Simulation summary

Task: estimate the HSE12s+SOC result for hexagonal CN4Nb4Ti in P-6m2.
Answer: calculated band-gap energy 0.00 eV

Task: estimate the DFT (LDA) result for InAl3P2Sb2 in Cm (-2% biaxial strain in the (001) plane).
Answer: average volume per atom 24.6 A^3/atom

Q: What does SevenNet-0 (machine-learned potential) give for tetragonal LuSbSe in I4/mmm?
A: The bulk modulus B0 is 58 GPa.

Task: estimate the DFT-r2SCAN result for tetragonal AlGa2InP4 in P-42m (remark: without LO-TO splitting).
Answer: maximum zone-center phonon frequency (no LO-TO splitting) 422 1/cm

Task: estimate the DFT-PBEsol result for LiSc2TaO6 in R3 (+0.75% biaxial strain in the (0001) plane).
Answer: min. optical phonon freq. at Γ (imag. as negative) 156.8 1/cm

Q: What does SevenNet-0 (machine-learned potential) give for orthorhombic Al2PtRh in Cmmm (remark: doubtful: it relaxed to a cell whose proportions differ from the given one's by over 8%; without LO-TO splitting)?
A: The maximum zone-center phonon frequency (no LO-TO splitting) is 257 1/cm.

Task: estimate the PBEsol+DMFT result for hcp Fe.
Answer: highest long-lived on-site d-electron moment in the paramagnetic (PM) phase 0.313 μB, max. instantaneous d moment 1.855 μB and quasiparticle mass renormalisation 1.546

Task: estimate the B3PW91 result for tetragonal BaN2Si in I-42d.
Answer: calculated minimum direct band gap 4.019 eV
As measured, BaN2Si (Cmce) has an optical gap of 4.1 eV (roughly, at an unstated temperature).

Q: What does PET-OMAD-S (machine-learned potential) give for orthorhombic Mg5SSe4 in Immm?
A: The average volume per atom is 19.6 A^3/atom.

Task: estimate the PBE0@PBE result for Rb2AgBiCl6 in Fm-3m (on the lattice of Cs2AgBiCl6).
Answer: calculated band-gap energy 3.60 eV

Task: estimate the DFT-r2SCAN result for orthorhombic Cs2Pd3Se4 in Fmmm (remark: without LO-TO splitting).
Answer: maximum zone-center phonon frequency (no LO-TO splitting) 244 1/cm

Q: What does rVV10 give for monoclinic MnS4Sn in P2/m (remark: without LO-TO splitting)?
A: The maximum zone-center phonon frequency (no LO-TO splitting) is 319 1/cm.

Task: estimate the CHGNet 0.3.0 (machine-learned potential) result for tetragonal BaPt2Zn2 in I4/mmm (at 1 GPa) (remark: without LO-TO splitting).
Answer: maximum zone-center phonon frequency (no LO-TO splitting) 146 1/cm

Q: What does PET-OMat-S (machine-learned potential) give for trigonal BaO6Ta2 in P-31m (+1.6% biaxial strain in the (0001) plane, other dimensions held)?
A: The E_strained − E_unstrained is 7.779 meV atom⁻¹ and the average in-plane stress (tensile positive) is 4.695 GPa.

Task: estimate the DFT-PBEsol result for calcite-type BGaO3 in R-3c (-0.8% uniaxial strain along [0001]).
Answer: mean transverse normal strain 0.150 %

Task: estimate the HISS result for Ba2N2Br in C2/c.
Answer: density of electronic states g(E) within roughly 0.2 eV on either side of the Fermi level 0.145 states/eV per atom

Q: What does rSCAN give for La2Ag5PtAl4 in Cmmm (remark: doubtful: it includes the strain energy of another functional's geometry)?
A: The mixing energy relative to LaAg3Al2 and LaPt3Al2 in the P6/mmm structure is 9.575 meV atom⁻¹.

Q: What does DFT-r2SCAN give for rhombohedral BiF6Ga in R-3 (+1% biaxial strain in the (11-20) plane)?
A: The min. optical phonon freq. at Γ (imag. as negative) is 109.9 1/cm.

Q: What does DFT-r2SCAN give for monoclinic CdPd6Pt3Tl2 in C2/m?
A: The average volume per atom is 16.4 A^3/atom.

Q: What does DFT-HSE06 give for rhombohedral AgAs3Cu2Sr3 in R32?
A: The density of electronic states g(E) within roughly 0.4 eV on either side of the Fermi level is 0.093 states/eV per atom, the VRH shear modulus G is 36.72 GPa, the Young's modulus (Voigt–Reuss–Hill average) is 90.74 GPa, the Γ-point frequency of the computational cell's topmost phonon branch is 214.9 1/cm, the mixing energy relative to SrCuAs and SrAgAs in the P-6m2 structure is 0.561 meV atom⁻¹ and the νH is 0.235.

Task: estimate the SCAN result for cubic Ta2Zr in Fd-3m.
Answer: calculated band-gap energy 0.00 eV

Task: estimate the DFT-PBEsol result for orthorhombic Pb2S2SeSn2Te in Pmmm.
Answer: average volume per atom 27.3 A^3/atom

Task: estimate the rVV10 result for Zr2Sn2PtS10 in P-3m1 (remark: doubtful: two programs disagree under rVV10).
Answer: directionally averaged hole effective mass (harmonic mean) 1.730 m_e

Task: estimate the DFT-PBEsol result for tetragonal Ca2F2FeO2 in I4/mmm (remark: doubtful).
Answer: VRH shear modulus G 58.71 GPa, Young's modulus (Voigt–Reuss–Hill average) 146.4 GPa, C11 197.2 GPa, C12 48.75 GPa, C13 53.81 GPa and C33 163.5 GPa